First-principles data

rhombohedral SnGe₄SSe₄ in R3m | HSE | theoretical direct gap Eg,dir: 0.656 eV | hole effective mass (harmonic mean over directions): 0.296 m0
rhombohedral Ca₃Sb₂S₄Te₂ in R3̄m | HSE | theoretical direct gap Eg,dir: 1.550 eV
monoclinic PbSb₂O₆ in C2/m, keeping the PbV₂O₆ lattice | GW (G0W0@r²SCAN) | theoretical direct gap Eg,dir: 2.515 eV
beta-TeO₃, at 4 GPa | HSE | theoretical direct gap Eg,dir: 3.177 eV
cuprite Cu₂O, at 2 GPa | DFT-LDA | theoretical direct gap Eg,dir: 0.775 eV; vs experiment: Cu2O (Pn-3m) at ambient pressure: band gap = 2.1 eV (298 K)
tetragonal GaAl₂N₃ in I4/mmm, at 10 GPa | r²SCANh | theoretical direct gap Eg,dir: 5.430 eV; vs experiment: GaAl2N3 (alloy, P63mc): band gap = 4.87 eV (film, optical transmittance and reflectance)
orthorhombic SrSn₃Se₄ in Cmmm | CAM-B3LYP | theoretical direct gap Eg,dir: 2.555 eV
trigonal CdZnSeTe in P3m1, (0001) biaxial strain, ε = -1.5% | B3LYP | theoretical direct gap Eg,dir: 1.200 eV | strain energy: 3.726 meV per atom | mean in-plane stress σ∥ (positive = tensile): -1.282 GPa
monoclinic AuBS₂ in P2₁, keeping the AgBS₂ lattice | GW (G0W0@HSE06) | theoretical direct gap Eg,dir: 1.827 eV
tetragonal SeO₂ in P4₂/mbc, [110], [001] shear strain component = +0.75% | HISS | theoretical direct gap Eg,dir: 6.126 eV
pyrite-type PtSb2 in Pa-3 | HISS (remark: doubtful) | theoretical direct gap Eg,dir: 0.515 eV; vs experiment: smallest direct gap = 0.4 eV
rhombohedral Ga₂Al₃N₅ in R3m, at 2 GPa | HSE | theoretical direct gap Eg,dir: 4.277 eV; vs experiment: Ga2Al3N5 (alloy, P63mc): band gap = 5.0 eV (film, 10 K, band-edge photoluminescence peak)